DFT results

| formula | symmetry | system | lab value | functional | remark | result |
|---|---|---|---|---|---|---|
| Mn<sub>5</sub>Ga<sub>2</sub>Al | I4/mmm | - | - | HISS | not the ground state | density of states N(E) averaged over approximately E<sub>F</sub> ± 0.2 eV 0.402 states/eV per atom; spin polarization near the Fermi level -43.66 %; largest local spin magnetic moment μ<sub>spin</sub> 3.665 μ_B |
| HfZr<sub>2</sub>C<sub>2</sub> | P3m1 | - | - | r²SCAN | - | enthalpy of formation -0.89 eV/atom |
| H<sub>2</sub>Zn<sub>2</sub>O<sub>3</sub> | P-3m1 | - | - | HSE | - | calculated band gap 3.35 eV |
| Al8PAs5Sb2 | R3m | - | - | r²SCAN | - | V/N 24.1 Å^3/atom |
| niobium diboride | P6<sub>3</sub>/mmc | lattice fixed to that of WB<sub>2</sub> | - | r²SCAN | - | incompressibility 371 GPa |
| Rb<sub>2</sub>TeO<sub>2</sub>F<sub>4</sub> | I4/m | - | - | HSE | doubtful: two programs disagree under PBEsol | a 6.005 Å; lattice constant c 10.01 Å; min. Te–1NN distance 1.801 Å; maximum first-shell bond length around tellurium 1.935 Å |
| BaCaNH | P6<sub>3</sub>mc | under uniaxial strain of -1.2% in the [0001] direction | - | TASK | - | direction-averaged hole mass m<sub>h</sub> (harmonic mean) 2.020 m0 |
| Ga<sub>2</sub>AlN<sub>3</sub> | P3m1 | (0001)-plane biaxial strain: +2%, cell clamped out of plane | Ga2AlN3 (alloy, P63mc): band gap 4.09 eV (film, photoluminescence peak) | evGW0@r²SCAN | - | calculated direct band gap 3.923 eV |